Computed values

ZnMoN₂ (space group P6₃mc) by SG4 -> calculated band gap 0.00 eV
BaCaAg₂SeTeF₂ (space group Imm2) by HSE12 -> calculated band gap 2.09 eV
InSnTe (space group R3̄m) by rev-vdW-DF2 -> calculated band gap 0.00 eV
Sc4BBr3Cl2 (space group C2/m), (010) surface, 7.2 Å film by HSE (remark: doubtful) -> calculated band gap 0.35 eV
(101)-oriented Pd₅Ag surface (space group P4/mmm), 10.7 Å film by optB88-vdW -> calculated band gap 0.00 eV
Zr₃Se₂ (space group I4/mmm) by HSE -> calculated band gap 0.00 eV
YZnAsO (space group R-3m), (11-20) surface, 5.9 Å film by HSE -> calculated band gap 1.77 eV [observed: bulk YZnAsO (P4/nmm): band gap 1.9 eV (optical)]
(100)-oriented Cd₂SnSiP₄ surface (space group I4̄), 14.4 Å film by HSE -> calculated band gap 1.56 eV
titanium(II) selenide (TiSe) (space group P6̄m2) by HISS -> calculated band gap 0.00 eV
(110)-oriented K₂Pd₃Se₄ surface (space group Fmmm), 8.2 Å film by HISS -> calculated band gap 0.00 eV
dizirconium silicide (Zr₂Si) (space group P6̄2m), (101̄0) slab, 19.0 Å film by HSE -> calculated band gap 0.00 eV [observed: bulk Zr2Si (tetragonal, I4/mcm): band gap 0 eV (metallic, no gap)]
Mg2BrI3 (space group Pm), sheet, 1 layer by HSEsol -> calculated band gap 4.58 eV
(101̄0)-oriented In₂AlPAs₂ surface (space group P3̄m1), 13.4 Å film by r2SCAN+SOC -> calculated band gap 0.00 eV
(001)-oriented MgBi₂O₆ surface (space group P4₂/mnm), 4.9 Å film by GW (G₀W₀@r2SCAN) -> calculated band gap 3.40 eV [observed: bulk MgBi2O6 (P42/mnm): optical gap 1.61 eV (diffuse reflectance)]
(100)-oriented Au₃Cu₇ surface (space group C2/m), 13.3 Å film by GGA-PBEsol -> calculated band gap 0.00 eV
Ca4NiS6 (space group R-3c) by B1WC -> calculated band gap 1.21 eV
ordered Al₀.₇₅In₀.₂₅Br₃ (space group C2) by r2SCAN+D3(BJ) -> calculated band gap 3.40 eV
MnFe₃Pt₄Ni₅ (space group Cm) by r²SCAN -> calculated band gap 0.00 eV
(100)-oriented RbMnSe₂ surface (space group I4̄m2), 5.9 Å film by HSE -> calculated band gap 0.00 eV
FrCrSe2, (11-20) film, about 8 Å thick (on the ordered crystal's own axes), with Cs for the outermost Fr by HSE -> calculated band gap 1.17 eV
(101̄1)-oriented Pd₂AuSn₄ surface (space group R3̄m), 11.2 Å film by vdW-DF-cx -> calculated band gap 0.00 eV
Ca4Zn3Sn (space group R-3m) by HISS -> calculated band gap 0.00 eV
Ca₂CuGe₂ (space group C2/m) by DFT-LDA -> calculated band gap 0.00 eV
Ta₄Mo₃ (space group R3̄m) by HSE03 -> calculated band gap 0.00 eV